Calculations on ZnSe (space group I4̄3m) with DFT (PBEsol) yield a volume of 28.6 Å³ per atom. Experimentally, ZnSe (F-43m) has a volume of 22.76 Å³/atom (diffraction).
With PET-MAD-S 1.6 (machine-learned potential), we obtain for TiTa₂Mo (space group P4/mmm) a volume of 17.3 Å³ per atom.
With DFT (PBEsol), we obtain for AuAlSnSe₄ (space group P1) a volume of 25.4 Å³ per atom.
With PET-MAD-S 1.6 (machine-learned potential), we obtain for SrMgSi (space group Pnma) (-2% uniaxial strain along [100]) a volume of 25.1 Å³ per atom.
With mBEEF, we obtain for TiWMn (space group I4mm) (+1% biaxial strain in the (110) plane) a volume of 14.0 Å³ per atom.
With r2SCAN meta-GGA, we obtain for PtFe₁₅ (space group Pm3̄m) a volume of 12.0 Å³ per atom.
Calculations on Sc₃P₂Bi (space group P6₃/mmc) (-3% uniaxial strain parallel to [0001]) with PET-OMat-S (machine-learned potential) yield a volume of 20.9 Å³ per atom.
Calculations on Cu4P3S4 (space group P-1) (-1.6% biaxial strain in the (001) plane) with DFT (PBEsol) yield a volume of 17.3 Å³ per atom.
Calculations on UPdZn₄ (space group F4̄3m) with vdW-DF-cx yield a volume of 16.4 Å³ per atom.
Calculations on Ru₃CoAl₄ (space group I4/mmm) (+1% biaxial strain parallel to (110)) with MACE-MPA-0 (machine-learned potential) yield a volume of 13.3 Å³ per atom.
With HSE06 hybrid DFT, we obtain for Pd₂NiSn₄ (space group R3̄m) a volume of 20.1 Å³ per atom.
Calculations on Mo₃Al₂ (space group P4/mbm) (P = 10 GPa) with DFT (PBEsol) yield a volume of 14.3 Å³ per atom.
Calculations on Zr₄P (space group Pm3̄m) with DFT (PBEsol) yield a volume of 23.0 Å³ per atom.
Calculations on Ni5CuGa4 (space group P4/mmm) with SOGGA yield a volume of 11.5 Å³ per atom.
Calculations on Fe₃Co₄Mn₃ (space group P3m1) with MACE-MPA-0 (machine-learned potential) yield a volume of 10.6 Å³ per atom.
With r2SCAN meta-GGA, we obtain for Pt₂Pd₅ (space group C2/m) (+1% biaxial strain parallel to (001)) a volume of 15.1 Å³ per atom.